Computed values

| Compound | Space group | System | Theory | Remark | Ionisation energy [eV] | experiment |
|---|---|---|---|---|---|---|
| Ca3 S2 Se1 | P6̄m2 | (112̄0) surface plane, slab thickness = 10.0 Å | r2SCAN+rVV10 | - | 4.63 | - |
| Na2 S3 Zn2 | P2₁/c | (010) surface plane, slab thickness = 10.6 Å | DFT-PBEsol | - | 4.98 | - |
| In2AlN3 | - | (100) film, about 10 Å thick (on the ordered crystal's own axes), with Sc for the outermost In | DFT-PBE | - | 3.46 | - |
| Al1 As1 In1 Sb1 | R3m | (112̄0) surface plane, slab thickness = 8.7 Å | DFT-PBEsol | - | 4.96 | - |
| zinc-blende GaP | F-43m | (110) surface, 9.6 Å film | DFT-PBE | - | 5.29 | ionisation energy 6.01 eV ((110) face) |
| In2GaP3 | Imm2 | (010) surface, 18.2 Å film | rVV10 | - | 5.17 | - |
| Ga1 Te1 | R3m | 2D sheet, N = 4 layers | DFT (LDA) | doubtful | 4.86 | Ga1 Te1 (C2/m): ionisation energy 4.95 eV |
| tetradymite-type Sb₂SeTe₂ | R3̄m | 2D sheet, N = 2 layers | rSCAN | - | 4.86 | - |